First-principles data

Task: estimate the PET-OMAD-S (machine-learned potential) result for pyrite-type AuSb2 (at 4 GPa).
Answer: bulk modulus 102 GPa

Q: What does PBEsol give for YRu2Ge2 in I4/mmm (remark: without LO-TO splitting)?
A: The highest zone-center phonon is 296 cm⁻¹.

Q: What does PBEsol give for Ti4CN2 in I4/mmm?
A: The density of states within about 0.2 eV of the Fermi level is 0.591 states/eV per atom, the shear modulus (Hill average) is 136.6 GPa, the Young's modulus (Hill average) is 344.2 GPa, the elastic constant C11 is 459.9 GPa, the elastic constant C12 is 159.5 GPa and the elastic constant C13 is 121.4 GPa.

Q: What does GFN1-xTB (tight binding) give for ordered In0.5Ga0.5N in P-4m2 (+2% biaxial strain in the (110) plane, other dimensions held)?
A: The energy relative to the unstrained cell is 6.843 meV/atom and the mean in-plane stress, positive in tension is 3.541 GPa.

Task: estimate the PBEsol result for NaI in Fm-3m.
Answer: Poisson's ratio (Hill average) 0.274, longitudinal speed of sound in a polycrystal 2.793 km/s, transverse speed of sound in a polycrystal 1.560 km/s and elastic Debye temperature 161.5 K
Experiment gives it a Poisson's ratio of 0.28 (single crystal, 300 K, isotropic average of handbook single-crystal elastic constants), a longitudinal speed of sound of 2.72 km/s (298 K), a transverse speed of sound of 1.518 km/s (NaCl structure, polycrystal, derived from elastic constants and density, VRH average) and a Debye temperature of 164 K (cubic, single crystal).

Task: estimate the GW (G₀W₀@PBE) result for AlH3 in R-3c (+0.75% biaxial strain in the (0001) plane).
Answer: calculated band gap 4.5 eV
Experimentally, unstrained AlH3 (R-3c) has an optical gap of 3.72 eV (powder, UV-vis diffuse reflectance absorption edge).

Q: What does HSE03 give for beta-Mg2Si (+3% uniaxial strain along [001])?
A: The calculated band gap is 0.4 eV.
Measurements on unstrained Mg2Si (antifluorite, Fm-3m) find a band gap of 0.77 eV (0 K, indirect).

Task: estimate the PBE result for cubic BaF2.
Answer: volume 20 Å³ per atom
When it is measured, the volume is 19.86 Å³/atom (diffraction).

Task: estimate the PBEsol result for rock-salt RbBr in Fm-3m.
Answer: bulk modulus 14 GPa
When it is measured, the bulk modulus is 13.8 GPa.

Task: estimate the vdW-DF-C09 result for HfPtSi in F-43m.
Answer: hole mass (harmonic mean over directions) 0.454 m_e, shear modulus (Hill average) 71.36 GPa, Young's modulus (Hill average) 189.5 GPa, elastic constant C11 253.5 GPa and elastic constant C12 147.9 GPa

Task: estimate the LDA result for L12 YIn3 (-4.5% biaxial strain in the (001) plane).
Answer: volume 22 Å³ per atom
In experiments on unstrained YIn3 (Pm-3m), the volume is 24.33 Å³/atom (diffraction).

Q: What does PBEsol give for PtIn2 in Fm-3m?
A: The volume is 22 Å³ per atom.
As measured, PtIn2 (Fm-3m) has a volume of 21.48 Å³/atom (diffraction).

Task: estimate the PET-OMAD-S (machine-learned potential) result for InAl2P3 in I-4m2.
Answer: volume 22 Å³ per atom

Task: estimate the PBE result for Au in Fm-3m (+2% biaxial strain in the (001) plane, other dimensions held).
Answer: density of states within about 0.2 eV of the Fermi level 0.293 states/eV per atom, mean Fermi velocity 13.49 10⁵ m/s, Drude plasma energy (mean over directions) 8.633 eV, Drude plasma energy (in the basal plane) 8.632 eV, Drude plasma energy (along c) 8.635 eV and resistivity times mean free path, ρλ (mean over directions) 8.980 10⁻¹⁶ Ω m²
In the lab, unstrained Au (Fm-3m) shows a plasma energy of 8.83 eV (optical constants), a plasma energy of 9.03 eV (Drude fit by eye to infrared optical constants) and a plasma energy of 8.7 eV.

Task: estimate the HSE06@PBE result for TlYSe2 in R-3m.
Answer: calculated band gap 1.7 eV

Task: estimate the AM05 result for CsCl-type MgY (+2.4% uniaxial strain along [110]).
Answer: density of states within about 0.2 eV of the Fermi level 1.240 states/eV per atom, mean Fermi velocity 2.886 10⁵ m/s, Drude plasma energy (mean over directions) 3.828 eV, resistivity times mean free path, ρλ (mean over directions) 11.35 10⁻¹⁶ Ω m², energy relative to the unstrained cell 2.713 meV/atom and uniaxial stress, positive in tension 1.437 GPa